Calculated properties

1. FeB-type hafnium monosilicide (Pnma, #62): the RPA on formation and cohesion (on r²SCAN's orbitals) E_coh (RPA) 6.15 eV atom⁻¹, formation energy E_f at the RPA level -0.74 eV atom⁻¹ [experimental value: formation enthalpy = -34 kcal/mol (298 K, listed as formation energy)]
2. beta-zinc oxalate: DFT-HSE06 calculated minimum direct band gap 5.20 eV
3. Ag2GaAlO4 (P-3m1): DFT-r2SCAN density 6.79 g/cm³, decomposition energy (negative if stable) 9 meV/atom, E_coh per atom 4.72 eV atom⁻¹
4. LaNi3Rh2 (P6/mmm): DFT-r2SCAN density 9.33 g/cm³, decomposition energy (negative if stable) 109 meV/atom, E_coh per atom 5.05 eV atom⁻¹, density of states at the Fermi level 0.82 per eV per atom
5. double perovskite Ba2MgWO6 (Fm-3m): DFT-r2SCAN density 7.21 g/cm³, decomposition energy (negative if stable) -54 meV/atom, E_coh per atom 6.08 eV atom⁻¹
6. YCoGa3Ge (I4/mmm): DFT-r2SCAN (remark: the magnetic order is undecided) magnetic moment per atom 0.12 Bohr magnetons per atom
7. CuZr2GeSi3(111) (Cmcm, #63): DFT-r2SCAN surface energy 1.80 J/m^2
8. CoC6H2O4N2·4H2O (C2/c): DFT-HSE06 calculated minimum direct band gap 3.45 eV
9. LaBa3H8 (Pm-3m, #221): PBE0 calculated band gap 0.00 eV
10. Sn5GaMn6Zr(0001) (P-6m2, #187): DFT-r2SCAN surface energy 0.76 J/m^2
11. α-lithium aluminum oxide (R-3m, #166), gap: G0W0, wavelength: 150, thickness: 500: G₀W₀@r²SCAN calculated G0W0 band gap to which the spectrum is shifted 10.10 eV
12. Ca2As3 (P2/c): DFT-r2SCAN magnetic moment per atom 0.00 Bohr magnetons per atom
13. In3CuP2S2 (P-4m2, #115): AFQMC on cohesion (against r²SCAN) AFQMC correction to the cohesive energy 0.08 eV atom⁻¹
14. Gd2Cu(SO4)2(TeO3)2 (P-1): r²SCAN+U calculated band gap 2.46 eV
15. VTi2O5 (C2/c, #15): DFT-r2SCAN density 4.46 g/cm³, decomposition energy (negative if stable) 5 meV/atom, E_coh per atom 6.63 eV atom⁻¹
16. Cd2SnSiP4 (I-4): the RPA on the bulk modulus (on r²SCAN's orbitals) B0 (RPA) 77.4 GPa
17. NiNd2BaO5 (Immm, #71): r²SCAN+U (remark: 4f moments left out) magnetic moment per atom 0.00 Bohr magnetons per atom
18. BeCs2O2 (P2_1/c, #14): DFT-r2SCAN bulk modulus B0 19 GPa
19. rhombohedral yttrium oxyfluoride: DFT-r2SCAN cell volume per atom 13.1 Å³ per atom [experimental value: volume = 13.10 Å³/atom (diffraction)]
20. ordered In0.5Al0.5N (Pmc2_1, #26): AFQMC on cohesion (with the RPA's size correction) atomisation energy per atom calculated with AFQMC 4.80 eV atom⁻¹, proportion of the cohesion energy arising from correlation effects 44.1 %
21. Ir3Si (I4/mcm, #140): the RPA on formation and cohesion (on r²SCAN's orbitals) E_coh (RPA) 6.90 eV atom⁻¹, formation energy E_f at the RPA level -0.353 eV atom⁻¹ [experimental value: formation enthalpy = -36.7 kcal/mol (298 K)]
22. AlZn2AgTe4(101) (I-42m, #121): r²SCAN+rVV10 surface energy 0.50 J/m^2
23. C18H10O3NSF5(10-1) (P2_1, #4): r²SCAN+rVV10 surface energy 0.13 J/m^2
24. GaTl2LiF6 (Fm-3m, #225): DFT-r2SCAN density 7.20 g/cm³, decomposition energy (negative if stable) 10 meV/atom, E_coh per atom 4.00 eV atom⁻¹